First-principles data

| crystal | space group | case | theory | result | expt. |
|---|---|---|---|---|---|
| Ga3Pd4Mg | Im-3m | - | r2SCAN | density 9.33 g/cm³; energy above competing phases 32 meV/atom; cohesive energy 3.98 eV/atom; states at Fermi level 0.38 per eV per atom | - |
| InGa2AlSe4 | P3m1 | - | r2SCAN | calculated Kane energy of the transition across the least direct gap 2.76 eV; calculated height of the onset of absorption above the band gap 0.56 eV | - |
| Zr2SiAs3 | P-4m2 | - | PBE | lowest optical vibration at Γ 77 cm⁻¹; highest vibration at Γ, without the longitudinal shift 280 cm⁻¹ | - |
| WRbO3F | Cm | - | HSE06 | calculated least direct gap 3.95 eV | - |
| CaSnP2 | P3m1 | - | HSE06 | calculated band gap 0.0 eV | - |
| TmTe2 | P4/nmm | - | r2SCAN+rVV10, harmonic | root-mean-square displacement of Te along one axis at 298 K by r2SCAN with dispersion forces 0.098 Å | - |
| Ca2Pd | I4/mmm | wavelength: 633, thickness: 10 | PBEsol, for the best-conducting or the mean polarisation | energy of the lowest plasmon for the best-conducting or the mean polarisation 2.54 eV | - |
| Ca3Sc2Ti3O12 | P1 | - | r2SCAN | electronic permittivity 5.09; lowest optical vibration at Γ 109 cm⁻¹; highest vibration at Γ, with the longitudinal shift 787 cm⁻¹ | - |
| LiMgSn4 | P4/mmm | - | PBE | energy of formation -0.1 eV/atom | - |
| Zn4Ba | I4/mmm | - | r2SCAN | energy of formation -0.2 eV/atom | - |
| potassium borohydride | F-43m | - | PBEsol | volume 14 Å³/atom | KBH4 (P42/nmc): volume 12.01 Å³/atom (diffraction) |
| Th2Te | I4/mmm | - | r2SCAN+rVV10 | density 10.34 g/cm³; cohesive energy 5.72 eV/atom; states at Fermi level 0.81 per eV per atom | - |